Simulation summary

r²SCAN+rVV10 run on Li8Cd4InSn2SbTe16 (space group Pm) finished: density ρ = 4.72 g/cm^3, energy above the convex hull of competing phases = 61 meV atom⁻¹, energy of cohesion = 2.81 eV/atom
r²SCAN+rVV10 run on AgMo7Te3Se11 (space group R3) finished: shear modulus G = 23 GPa, modulus of elasticity in tension = 57 GPa
r2SCAN run on MoNi (space group P21/m) finished: net spin moment = 0.00 μ_B/atom
HSE06 run on InBr (space group Cmcm) finished: calculated band gap = 1.21 eV [observed: band gap = 2.13 eV (single crystal, 2 K, wavelength-modulated absorption)]
r2SCAN run on Li2La8Si6O25 (space group P3, trigonal) finished: bulk modulus K = 76 GPa
a search for surface states (r²SCAN) run on Be2Ga5P5Se2 (space group Imm2, orthorhombic), face: (1 0 0) finished: calculated Eg(surface) = 1.35 eV
QSGW with the vertex run on wurtzite BP (space group P63mc, hexagonal) finished: vertex-corrected QSGW band gap = 1.98 eV, minimum vertical gap Eg,dir at the vertex-corrected QSGW level = 3.90 eV [observed: BP (F-43m): smallest direct gap = 4.25 eV (film, photo- and electroreflectance); BP (zincblende, F-43m): band gap = 2.1 eV (300 K)]
r²SCAN+rVV10 run on LiAgF4 (space group I4/mcm, tetragonal) finished: volume = 11.4 Å^3/atom
r2SCAN run on Bi3Ni3O11 (space group Pn-3), neutral O vacancy finished: total magnetic moment change ΔM upon vacancy formation = -1.3 Bohr magnetons
r2SCAN run on K2TiN2 (space group Ibam) finished: volume = 18.4 Å^3/atom
HSE06 run on La2AlVO6 (space group C2/m, monoclinic) finished: E_form = -3.34 eV/atom
r2SCAN run on Rb5Ti12N18 (space group P2/m) finished: shear modulus G = 55 GPa, modulus of elasticity in tension = 146 GPa
r²SCAN+rVV10 run on GaNbSi22O48 (space group C2, monoclinic) finished: density ρ = 2.84 g/cm^3, energy above the convex hull of competing phases = 36 meV atom⁻¹, energy of cohesion = 6.49 eV/atom
r²SCAN+U run on Y2Mn2O7 (space group Fd-3m), (110) surface, on: anion finished: energy of adsorption Ead of H bound to an anion = -2.38 eV
r²SCANh run on CuZn23Mo7TcN32 (space group P1, triclinic) finished: calculated band gap in the presence of spin-orbit coupling = 1.63 eV, density ρ = 6.00 g/cm^3, energy above the convex hull of competing phases = 19 meV atom⁻¹
r2SCAN run on PdCu6Au5 (110) (space group P4/mmm, tetragonal) finished: workfunction = 4.90 eV